Formula & Space group & experimental value & Method & Remark & V/N [Å³ per atom] \\
\hline
ClNTh & P4/nmm & - & DFT-PBEsol & - & 18.8 \\
Ga₂HfNb₂ & P4/mbm & - & DFT-PBEsol & - & 17.0 \\
Al₄IrPt₂ & C2/m & - & DFT (r2SCAN) & - & 15.2 \\
CoFe₆Pd₅ & Immm & - & DFT-PBEsol & - & 12.8 \\
Hf₂S₃SeTe₄Zr₂ & Cm & - & r2SCAN+D3(BJ) & - & 26.8 \\
GaZr₂ & I4/mcm & volume 20.39 Å³/atom (diffraction) & TM & - & 20.1 \\
Ba₄ClSbTe₂ & I4/mmm & - & r2SCAN+D3(BJ)-ATM & - & 41.9 \\
S₆SnTaTi & Cm & - & r2SCAN+D3(BJ) & - & 20.8 \\
AuBaMg₂Zn & I4mm & - & DFT-PBEsol & - & 24.7 \\
In₃Pd₂Sr₂ & C2/m & - & PET-MAD-S 1.6 (machine-learned potential) & - & 25.0 \\
AgAuHg2S2 & P-1 & - & DFT (LDA) & doubtful: it relaxed to a cell whose proportions differ from the given one's by over 8% & 20.7 \\
AsBaBiMg₂ & Cm & - & hybrid DFT (HSE06) & - & 30.4 \\
S₃SbY & P2₁/m & - & PET-OMAD-S (machine-learned potential) & - & 22.3 \\
CoIrNi₅Ru₅ & Imm2 & - & DFT (r2SCAN) & - & 12.3 \\
BP₃Ta₈ & P422 & - & PET-MAD-S 1.6 (machine-learned potential) & - & 14.8 \\
CsPdTe & C2/m & - & DFT-PBEsol & - & 34.5 \\
Cs₂PdSe₂ & Immm & - & SevenNet-l3i5+D3(BJ) (machine-learned potential) & - & 32.2 \\
FeMn₄Ta₅ & P4/mmm & - & DFT-PBEsol & - & 13.8 \\
Co₂Mg₃Y₂ & P2/m & - & SevenNet-l3i5 (machine-learned potential) & - & 21.9 \\
Ir₂K₂Se₃Te & Cm & - & MACE-MPA-0 (machine-learned potential) & - & 24.7 \\
GeO₆SiSn & P312 & - & rigid-ion Morse (force field) & - & 9.9 \\
AsCsNa₄PRb & C2 & - & DFT-PBEsol & - & 31.1 \\
F₁₈NbTa₂Zn₃ & Immm & - & DFT (r2SCAN) & - & 16.0 \\
MoSeTe & P63mc & - & r2SCAN+D3(BJ) & - & 22.8 \\